Simulation summary

Calculations on Pt8Cu5Al2 (space group I4/m) with r2SCAN yield a computed band gap of 0.00 eV.
Calculations on Cs3TlF6 (space group R-3) with G0W0 with spin-orbit coupling yield a computed band gap of 7.22 eV.
Calculations on trigonal LuAgSe2 (space group P-3m1) with r²SCAN+rVV10 yield a computed band gap of 1.48 eV.
Calculations on NaErCl4 (space group P2/c) with PBE (remark: 4f levels left out) yield a computed band gap of 5.00 eV.
With HSE06, we obtain for orthorhombic Ca2MgC6 (space group Cmce) a computed band gap of 2.80 eV.
Calculations on rhombohedral K3SbSe4 (space group R3c) with HSEsol yield a computed band gap of 2.48 eV.
Calculations on NbMnNi2Sb2 (space group P-4m2) with r²SCAN+rVV10 yield a computed band gap of 0.00 eV.
Calculations on orthorhombic CsCdAuO2 (space group Cmme) with HSE06 yield a computed band gap of 2.47 eV.
Calculations on LiLuF4 (space group I41/a) with r²SCAN+U yield a computed band gap of 8.04 eV. In the lab, it shows a band gap of 11.0 eV (scheelite).
With r²SCANh, we obtain for LaYI3Cl3 (space group P-6) a computed band gap of 3.58 eV.
Calculations on cubic ScTi3CN3 (space group Pm-3m) with r2SCAN yield a computed band gap of 0.00 eV.
Calculations on rhombohedral RbCuZn3S4 (space group R3m) with HSEsol yield a computed band gap of 1.36 eV.
Calculations on tetragonal CmB2C2 (space group P4/mbm) with r2SCAN yield a computed band gap of 0.00 eV.
With HSEsol, we obtain for orthorhombic MgTe2O5 (space group Pbcn) a computed band gap of 3.29 eV.
With HSE06, we obtain for triclinic NaLiC2O4 (space group P1) a computed band gap of 5.29 eV.
With PBE, we obtain for tetragonal CeAu4In2 (space group I4/mmm) a computed band gap of 0.00 eV.
Calculations on tetragonal Sn5N2Se10 (space group I-4) with HSE06 yield a computed band gap of 2.48 eV.
With r2SCAN, we obtain for tetragonal NaInF4 (space group I4_1/amd) a computed band gap of 4.52 eV.
With r2SCAN, we obtain for orthorhombic HfVNiB6 (space group Pmma) a computed band gap of 0.00 eV.
Calculations on rhombohedral CuTaO3 (space group R-3c) with r²SCAN+rVV10 yield a computed band gap of 0.91 eV. When it is measured, the band gap is 2.23 eV (powder, diffuse reflectance).
Calculations on Li2TiSiO5 (space group P-1) with r2SCAN yield a computed band gap of 3.77 eV.
With HSE06+D3, we obtain for orthorhombic Cs2BeHBr3 (space group Pnma) a computed band gap of 6.31 eV.
Calculations on orthorhombic Mg3WN4 (space group Fmm2) with HSE06 yield a computed band gap of 2.51 eV.
Calculations on wolframite-type InTaO4 with an optimally tuned hybrid with spin-orbit coupling yield a computed band gap of 5.91 eV.
Calculations on orthorhombic AuPS4 (space group Ibam) with r2SCAN yield a computed band gap of 1.53 eV.
Calculations on orthorhombic La4NiSnSb3 (space group Immm) with r2SCAN yield a computed band gap of 0.00 eV.
With HSE06, we obtain for monoclinic Li4H(NH2)3 (space group C2) a computed band gap of 5.28 eV.
Calculations on LuBeSi (space group P63/mmc) with r2SCAN yield a computed band gap of 0.00 eV.
With r²SCAN+rVV10, we obtain for tetragonal AgAlSi2P4 (space group I-42m) a computed band gap of 0.87 eV.
Calculations on monoclinic Hg2P2Se5S (space group Cc) with HSE06 yield a computed band gap of 2.00 eV.
Calculations on triclinic NiGa2Se4 (space group P1) with r2SCAN yield a computed band gap of 0.79 eV.
With r2SCAN, we obtain for tetragonal Mn3Rh4Sn (space group I4/mmm) a computed band gap of 0.00 eV.